Benchmark for RbC4N5 (P21/c)

Volume. Calculations give 17.28 Å³/atom with r2SCAN. Experiment gives 16.81 Å³/atom (100 K, diffraction).